Calculated properties

a beta-SrSi₂(110) slab (film thickness 14.0 Å) was studied in DFT-r2SCAN, where its surface energy equals 0.72 J/m2. orthorhombic As1 In3 P1 Sb1 in Imm2, no. 44 was studied in DFT-HSE06, where its calculated band gap equals 0.50 eV. Within DFT-PBEsol, a monoclinic H1 Ta1 V1(010) slab in Cm, no. 8 (film thickness 8.0 Å) is found to have a work function of 3.80 eV. Within PBE+D3(BJ), a 2D form of monoclinic Hf1 Nb1 Te6 Zr1 in Cm, no. 8 (1 layer thick) is found to have a calculated band gap of 0.00 eV. B2 GaCo in Pm-3m was studied in LDA (VWN), where its density of states within about 0.2 eV of the Fermi level equals 0.643 states/eV per atom and its mean Fermi velocity equals 2.526 10⁵ m/s. a trigonal Al3 Cu1 Ti1(11-20) slab in P3m1, no. 156 (film thickness 4.2 Å) was studied in DFT-PBEsol, where its mean distance to the nearest neighbour equals 2.557 Å, its distance between the film's outermost nuclei equals 2.425 Å and its shortest distance between two atoms equals 2.508 Å. Within DFT-HSE06, a 2D form of Mo1 S2 Se2 W1 is found to have a calculated widest gap near the Fermi level of 2.136 eV and a calculated gap between filled and empty levels of 2.136 eV. Within DFT-PBE, the (001) surface of gray tin (Sn) (H-passivated thin film, t = 16.3 Å) is found to have an electron affinity of 4.47 eV. Within DFT-PBEsol, the (11-20) surface of LaAuGe in P63mc (9.0 Å film) (remark: doubtful) is found to have a density of states within about 0.2 eV of the Fermi level of 0.301 states/eV per atom. a monoclinic K1 La2 Rb1 Te4(010) slab in C2/m, no. 12 (film thickness 4.7 Å) was studied in DFT-PBE, where its mean distance to the nearest neighbour equals 3.205 Å, its distance between the film's outermost nuclei equals 2.877 Å and its shortest distance between two atoms equals 3.068 Å. Within DFT (LDA), an orthorhombic As1 Nb2 P1(010) slab in Imm2, no. 44 (film thickness 6.9 Å) (remark: doubtful: it includes the strain energy of another functional's geometry) is found to have a surface energy of 2.75 J/m2. A Ta_Nb (q = 0) center in orthorhombic N2 Nb1 Ta1 in Pmm2, no. 25 (vs. pure elements, 32 atoms/cell) was studied in AM05 (remark: doubtful: it includes the strain energy of another functional's geometry), where its formation energy equals 0.01 eV. Within DFT-PBEsol, rhombohedral Be4 Cd1 S3 Se2 in R3m, no. 160 is found to have a volume of 17.1 Å³/atom. a tetragonal Hf1 Nb1 O4(100) slab in I-4m2, no. 119 (film thickness 6.0 Å) was studied in DFT-PBEsol, where its calculated band gap equals 0.00 eV. Within DFT-r2SCAN, a (001) film of VB (about 9 Å thick, with Ta for the outermost V) is found to have a density of states within about 0.2 eV of the Fermi level of 0.349 states/eV per atom. Within SCAN, a fluorite-type SrCl₂(110) slab (film thickness 22.0 Å) (remark: doubtful: it includes the strain energy of another functional's geometry) is found to have a surface energy of 0.34 J/m2. an orthorhombic Hf1 N3 Zr2(010) slab in Immm, no. 71 (film thickness 6.8 Å) was studied in DFT-r2SCAN (remark: doubtful: it includes the strain energy of another functional's geometry), where its surface energy equals 1.55 J/m2. Within DFT-PBEsol, a thin film exposing the (001) face of B1 Cr1 (thickness of about 7 Å, with substitution of the outermost Cr by Fe) is found to have a magnetic moment of 0.38 μB/atom. In the lab, ZnRh2O4 (Fd-3m) shows a volume of 11.12 Å³/atom (diffraction). spinel ZnRh₂O₄ was studied in DFT-PBEsol, where its volume equals 11.0 Å³/atom. Within r²SCAN+rVV10, an orthorhombic In2 N5 Sc2 Y1(010) slab in Imm2, no. 44 (film thickness 9.2 Å) is found to have an electron affinity of 2.70 eV. Within PBEsol+D3, a 2D form of rhombohedral Bi1 Sb1 Se2 Te1 in R3m, no. 160 (2-layer) is found to have an electron affinity of 4.60 eV. Within PBE+D3, monoclinic Cd2 Mg1 O5 Zn2 in Cm, no. 8 is found to have a hole mass (harmonic mean over directions) of 0.352 m_e. A 2D form of Bi2 Ge1 Sb2 Sn1 Te8 was studied in DFT-PBEsol, where its formation energy equals -0.13 eV/atom. a rhombohedral Ir1 Ni3(11-20) slab in R-3m, no. 166 (film thickness 6.5 Å) was studied in optB88-vdW (remark: doubtful: it includes the strain energy of another functional's geometry), where its surface energy equals 2.69 J/m2.